Within SevenNet-l3i5 (machine-learned potential), TiSeS (space group P4̄m2, tetragonal) is found to have a volume of 21.2 Å³ per atom.
Within PBEsol, Ru2B3 (space group P63/mmc) is found to have a volume of 9.2 Å³ per atom. Experimentally, Ru2B3 (P63/mmc) has a volume of 9.36 Å³/atom (diffraction).
Within HISS+SOC, Cd₃PbS₂Te₂ (space group R3m, rhombohedral) is found to have a theoretical smallest direct gap of 0.990 eV and a hole mass (harmonic mean over directions) of 0.310 m_e.
Al6N2P3As (space group P3m1) (-1% biaxial strain in the (0001) plane) was studied in r2SCAN, where its strain normal to the (0001) plane equals 0.507 %.
InNbO4 (space group P2/c) (+1% biaxial strain in the (001) plane) was studied in AM05, where its electron effective mass equals 1.04 electron masses.
Within r2SCAN+D3(BJ), ordered AlP₀.₂As₀.₈ (space group R3̄m, rhombohedral) (+2.4% uniaxial strain along [0001]) is found to have a density of states within about 0.2 eV of the Fermi level of 0.309 states/eV per atom.
Within HSE06, InAl₄NSb₄ (space group I4̄, tetragonal) (at 1 GPa) is found to have an elastic constant C33 of 107.4 GPa, an elastic constant C44 of 48.94 GPa, a Poisson's ratio (Hill average) of 0.288, a longitudinal speed of sound in a polycrystal of 5.021 km/s, a transverse speed of sound in a polycrystal of 2.741 km/s and an elastic Debye temperature of 314.5 K.
carbon diselenide (CSe₂) (space group P4₂/mnm, tetragonal) was studied in TM (remark: doubtful), where its electron effective mass equals 1.06 electron masses.
Within r2SCAN, CaIn₂SiO₆ (space group Cc, monoclinic) is found to have an electron effective mass of 0.37 electron masses.
In₆GaN₂Sb₅ (space group R3m, rhombohedral) was studied in PBEsol, where its volume equals 28.1 Å³ per atom.
Within PBEsol+D3(BJ), NaSrHgBi (space group F4̄3m, cubic) is found to have an electron effective mass of 0.15 electron masses.
LaFCl₂ (space group R3m, rhombohedral) was studied in HSE06+D3, where its electron effective mass equals 1.26 electron masses.
Within rev-vdW-DF2, InGaO₃ (space group Cmc2₁, orthorhombic) (+2% biaxial strain in the (010) plane) is found to have an electron effective mass of 0.19 electron masses.
Within r2SCAN, Mn₂Sn (space group P6̄2m, hexagonal) is found to have a density of states within about 0.2 eV of the Fermi level of 0.554 states/eV per atom, a spin polarisation near the Fermi level of -50.25 % and a largest spin moment on one atom of 3.447 μB.
KCuBi₂O₂Se₂ (space group P4̄m2, tetragonal) (on the lattice of AgCuBi2O2Se2) was studied in HSE06, where its theoretical smallest direct gap equals 2.166 eV and its hole mass (harmonic mean over directions) equals 0.598 m_e.
Within DSH, C3H6N8 (space group P-1) (at 4 GPa) is found to have a theoretical smallest direct gap of 6.633 eV.
Within PBEsol, Cs₃SO₄H (space group P4̄3m, cubic) is found to have a static dielectric constant of 7.5.
Hf₂TaS₅Te (space group P3m1, trigonal) (+1.6% biaxial strain in the (0001) plane) was studied in rVV10 (remark: doubtful), where its energy relative to the unstrained cell equals 5.470 meV/atom.
Within HSE12s, Mo₂CrTaN₄ (space group P3̄m1, trigonal) is found to have a bulk modulus of 356 GPa.
Within evGW@r2SCAN, Ga2F3 (space group C2/m) is found to have a theoretical smallest direct gap of 5.027 eV and a median energy of the optical transitions of 8.170 eV.
monogermane (GeH₄) (space group I4̄3m, cubic) (at 1 GPa) was studied in HSE06+D3, where its lattice constant a equals 5.038 Å, its density equals 1.991 g/cm³, its mean distance to the nearest neighbour equals 1.520 Å and its mean distance from the Ge site to its 4 nearest neighbours equals 1.520 Å.
CrCo₃S₄ (space group P4̄3m, cubic) (+2% biaxial strain in the (001) plane) was studied in PBEsol, where its volume equals 16.5 Å³ per atom.
Within r2SCAN, Y₅ScIr₃Pd₃ (space group Imm2, orthorhombic) is found to have a volume of 20.0 Å³ per atom.
C₃₀H₁₈ (space group P2₁/c, monoclinic) (at 4 GPa) was studied in MS1, where its hole mass (harmonic mean over directions) equals 0.893 m_e.
anticotunnite dilithium oxide (-3% biaxial strain in the (100) plane) was studied in AM05, where its theoretical band gap equals 6.27 eV. Experiment gives unstrained Li2O (Fm-3m) a band gap of 8.0 eV (single crystal).
lonsdaleite (carbon) (space group P6₃/mmc, hexagonal) was studied in PET-OMAD-S (machine-learned potential), where its energy relative to the C2/m structure equals -189.2 meV/atom.
Within RPA@r2SCAN, LiSr₂CuO₄ (space group P4/mmm, tetragonal) (remark: doubtful: it includes the strain energy of another functional's geometry) is found to have a formation energy of -2.16 eV per atom.
WPt₂Co (space group Cmcm, orthorhombic) (at 6 GPa) was studied in LDA, where its density of states within about 0.2 eV of the Fermi level equals 0.961 states/eV per atom, its spin polarisation near the Fermi level equals -14.21 % and its largest spin moment on one atom equals 0.201 μB.
CuInSn₂O₆ (space group R3, rhombohedral) (+2% uniaxial strain along [11-20], other dimensions held) was studied in OFR2 (remark: doubtful: the average over energy may be far from the value at the Fermi level itself, and can even change the other way), where its density of states within about 0.2 eV of the Fermi level equals 0.717 states/eV per atom.
Within PBEsol, MgSc₂GeN₄ (space group I4̄2m, tetragonal) (-1% uniaxial strain along [100]) is found to have an energy relative to the unstrained cell of 0.340 meV/atom and a uniaxial stress, positive in tension of -0.764 GPa.
Within MS-PBEl, Co₂Pt₇ (space group P3̄1m, trigonal) (remark: doubtful: it includes the strain energy of another functional's geometry) is found to have a formation energy of -0.14 eV per atom.
Within HSE06, CTe2 (space group Pa-3) is found to have a theoretical smallest direct gap of 1.905 eV.